Q: What does hybrid DFT (HSE06) give for AuGaSe<sub>2</sub> (space group #33)?
A: The calculated band gap is 1.92 eV.

Task: estimate the vdW-DF2 result for aluminum-site cadmium (CdAl) in In<sub>4</sub>AlSb<sub>5</sub> (space group #82) (1 of 4 replaced) (remark: doubtful: it includes the strain energy of another functional's geometry).
Answer: substitution energy 0.84 eV

Task: estimate the DFT (PBEsol) result for cobalt-site iron (FeCo) in Co<sub>2</sub>PtPdSi<sub>2</sub> (space group #99) (12.5% Fe substitution).
Answer: density of states within about 0.4 eV of the Fermi level 0.789 states/eV per atom, spin polarisation near the Fermi level -21.05 %, net spin moment of the cell 3.408 μB and largest spin moment on one atom 1.992 μB

Task: estimate the DFT (PBEsol) result for a M'-type dysprosium orthotantalate(010) slab (t<sub>film</sub> = 5.4 Å) (remark: not the ground state).
Answer: largest spin moment on one atom 4.822 μB

Task: estimate the rVV10 result for a sheet of KPb<sub>2</sub>C<sub>2</sub>O<sub>6</sub>F (space group #194) (1-layer slab).
Answer: mean electron mass 1.47 m_e

Task: estimate the DFT (PBEsol) result for magnesium-site calcium (CaMg) in MgRhPdZn (space group #216) (1 of 8 replaced) (remark: doubtful).
Answer: substitution energy 0.95 eV

Task: estimate the hybrid DFT (HSE06) result for a neutral Ga-on-Al antisite in a sheet of GaAlS3 (20-atom cell).
Answer: height between the outermost atoms 6.794 Å, mean outward shift of the defect site's first shell of neighbours 0.035 Å and largest shift of a host atom 0.055 Å

Q: What does AM05 give for gold-site copper (CuAu) in Mg<sub>4</sub>La<sub>2</sub>PdAu (space group #38) (1 of 4 replaced)?
A: The density of states within about 0.4 eV of the Fermi level is 0.626 states/eV per atom.

Task: estimate the DFT (r2SCAN) result for a SnGe<sub>3</sub>Se<sub>3</sub>Te(010) slab (space group #8) (t<sub>film</sub> = 8.1 Å).
Answer: mean distance to the nearest neighbour 2.582 Å, distance between the film's outermost nuclei 6.209 Å and shortest distance between two atoms 2.404 Å

Task: estimate the DFT (r2SCAN) result for a TaRh<sub>2</sub>(101) slab (space group #141) (t<sub>film</sub> = 7.6 Å).
Answer: density of states within about 0.2 eV of the Fermi level 0.693 states/eV per atom

Q: What does DFT (LDA) give for an Y<sub>4</sub>CTe<sub>2</sub>(001) slab (space group #12) (t<sub>film</sub> = 21.8 Å) (remark: doubtful: it includes the strain energy of another functional's geometry)?
A: The surface energy is 0.65 J/m2.

Q: What does rVV10 give for AlPSiS (space group P3m1)?
A: The bulk modulus is 38 GPa.

Q: What does AM05 give for a (100) film of Pd<sub>2</sub>Au<sub>6</sub>Al (film thickness ~14 Å, plane indexed on the ordered lattice, Pt replacing the outermost Au atoms)?
A: The density of states within about 0.2 eV of the Fermi level is 0.388 states/eV per atom.

Q: What does PBEsol+DMFT give for Sr<sub>2</sub>CaNi<sub>9</sub> (space group #160)?
A: The calculated band gap is 0.00 eV.

Task: estimate the DFT (LDA) result for the (110) surface of ScAg8Zn2 (space group C2/m) (7.9 Å film).
Answer: work function 4.39 eV

Task: estimate the MS1 result for Ta<sub>2</sub>WMoSe<sub>8</sub> (space group #156).
Answer: density of states within about 0.4 eV of the Fermi level 0.346 states/eV per atom

Q: What does hybrid DFT (HSE06) give for the (010) surface of Ge3O4 (space group Pbam) (20.9 Å film)?
A: The calculated band gap is 2.51 eV.

Q: What does SevenNet-0 (machine-learned potential) give for HfGe<sub>2</sub>BiO<sub>8</sub> (space group #119)?
A: The bulk modulus is 153 GPa.

Task: estimate the DFT (PBEsol) result for Co<sub>2</sub>SnGe (space group #14).
Answer: bulk modulus 151 GPa

Q: What does HISS+SOC give for a Fr<sub>2</sub>ScAgCl<sub>6</sub>(110) slab (space group #225) (t<sub>film</sub> = 14.7 Å)?
A: The ionization energy is 8.24 eV.

Experiment gives undoped La4Ti3O12 (R-3) a band gap of 3.95 eV (powder, diffuse reflectance onset).
Q: What does hybrid DFT (HSE06) give for titanium-site scandium (ScTi) (site 2 of 2) in La<sub>4</sub>Ti<sub>3</sub>O<sub>12</sub> (space group #148) (1 of 6 replaced)?
A: The calculated widest gap near the Fermi level is 4.095 eV, the calculated gap between filled and empty levels is 0.000 eV, the net spin moment of the cell is 1 μB and the largest spin moment on one atom is 0.268 μB.

Q: What does DFT (LDA) give for a Hf<sub>2</sub>TaMoSi<sub>2</sub>(100) slab (space group #31) (t<sub>film</sub> = 5.3 Å) (remark: doubtful: it includes the strain energy of another functional's geometry)?
A: The surface energy is 3.02 J/m2.

Q: What does HISS give for CsRb<sub>3</sub>Sc<sub>4</sub>S<sub>8</sub> (space group #160)?
A: The calculated band gap is 3.38 eV.

Task: estimate the DFT (PBEsol) result for KAg3ZrSeS3 (space group R3m).
Answer: bulk modulus 31 GPa